Compound & Space group & System & Method & Remark & Result & experimental value \\
\hline
h-boron nitride & - & at 1 GPa & HSE06@PBE & - & calculated smallest direct gap 4.742 eV & BN (hexagonal layered, P63/mmc): smallest direct gap = 6.36 eV (film, 300 K, photocurrent excitation spectroscopy) \\
trigonal WMo$_{3}$N$_{4}$ & P-3m1 & biaxial ε$_{∥}$ = +4.5%, (0001) plane & SCAN & - & density of states within about 0.2 eV of the Fermi level 0.418 states/eV per atom & - \\
orthorhombic LuYIn$_{4}$Ga$_{2}$ & Pmm2 & ε$_{biax}$ = +3% in the (001) plane, all other strains zero & PBE & - & calculated band gap 0.00 eV & - \\
rhombohedral NaYF$_{4}$ (sodium yttrium fluoride) & R-3m & - & PBE & without LO-TO splitting & highest zone-center phonon 439 cm-1 & - \\
trigonal HgZn$_{2}$SeTe$_{2}$ & P3m1 & - & AM05 & doubtful: it includes the strain energy of another functional's geometry & formation energy -0.35 eV/atom & - \\
FePtNi & P3m1 & +2% biaxial strain in the (0001) plane & PBEsol & - & lattice constant a 2.693 Å; lattice constant c 6.162 Å; density 13.28 g/cm³; mean distance to the nearest neighbour 2.504 Å; shortest distance from Ni to its first shell of neighbours 2.438 Å; longest distance from Ni to its first shell of neighbours 2.693 Å & - \\
tetragonal MoWO$_{6}$ & P4/mmm & biaxial ε$_{∥}$ = +1%, (001) plane & LDA & - & volume 13.7 Å³/atom & - \\
MgCl$_{2}$ (magnesium dichloride) & - & 2D form & WC & - & electron affinity 2.21 eV & - \\
cubic Cu$_{2}$O (copper(I) oxide) & Pn-3m & ε_[110] = +1.5%, uniaxial & HSE06 & - & calculated band gap 2.05 eV & unstrained Cu2O (Pn-3m): band gap = 2.2 eV (0 K) \\
trigonal Ga$_{3}$AlAs$_{4}$ & P3m1 & biaxial ε$_{∥}$ = +1%, (0001) plane & PBE0@PBE & - & calculated smallest direct gap 1.935 eV & Ga0.75Al0.25As (alloy, F-43m): band gap = 1.81 eV (film, 300 K, direct, reflectivity) \\
SnGeO4 & P321 & - & LDA & - & calculated band gap 2.22 eV & - \\
hexagonal TiC (titanium monocarbide) & P6$_{3}$/mmc & biaxial ε$_{∥}$ = -2%, (10-10) plane & PBE & - & density of states within about 0.2 eV of the Fermi level 0.123 states/eV per atom & - \\
GaBP2 & R3m & -1% biaxial strain in the (0001) plane & r2SCAN & - & volume 15.8 Å³/atom & - \\
TaCr3Si4 & R3 & +3% uniaxial strain along [0001] & PBEsol & - & lattice constant a 6.514 Å; lattice constant c 8.487 Å; density 7.176 g/cm³; mean distance to the nearest neighbour 2.345 Å; shortest distance from Si to its first shell of neighbours 2.297 Å; longest distance from Si to its first shell of neighbours 3.065 Å & - \\
cubic RbPbI3 & Pm-3m & - & PBE & - & lowest optical phonon at the zone centre (negative if imaginary) -29.94 cm⁻¹; birefringence (extraordinary less ordinary index) 0.000 & - \\
hexagonal W$_{2}$S$_{3}$Se & P-6m2 & P-6m2 configuration, 20% heteroatomic pairs & HSE06 & doubtful: it includes the strain energy of another functional's geometry & energy relative to the P3m1 order 0.689 meV/atom & - \\
WS3 & Pm-3m & - & PET-OMat-S (machine-learned potential) & doubtful: it includes the strain energy of another functional's geometry & formation energy 0.00 eV/atom & - \\
L12 Pt$_{3}$Ga & - & - & PBEsol & - & density of states within about 0.2 eV of the Fermi level 0.646 states/eV per atom & - \\
Ba3HfTi2O9 & P4/mmm & +4.5% shear strain between [100] and [001] & PBE+U & - & calculated band gap 1.93 eV & - \\
rhombohedral LaAl$_{2}$BO$_{6}$ & R32 & - & r2SCAN & - & calculated smallest direct gap 3.862 eV & - \\
tetragonal RbLiCu$_{2}$Br$_{6}$ & I-4m2 & at 1.5 GPa & PBE+D3(BJ) & - & density of states within about 0.2 eV of the Fermi level 0.208 states/eV per atom & - \\
tetragonal PbSnF$_{2}$Cl$_{2}$ & P4mm & - & PBEsol & doubtful: it includes the strain energy of another functional's geometry & formation energy -1.73 eV/atom & - \\
spinel zinc gallate & - & ε_[111] = +3.6%, uniaxial & LDA & - & volume 10.4 Å³/atom & - \\
4H-SiC & P63mc & - & r2SCAN+D3(BJ) & doubtful: it includes the strain energy of another functional's geometry & formation energy -0.38 eV/atom & formation enthalpy = -66.6 kJ/mol (4H) \\